| Crystal | Symmetry | Functional | V/N [Å³ per atom] | experiment |
|---|---|---|---|---|
| face-centered cubic elemental magnesium | - | LDA | 22 | Mg (P63/mmc): volume 23.24 Å³/atom (diffraction) |
| Al₃B₅As₈ | Pm, no. 6 | r2SCAN+rVV10 | 17 | - |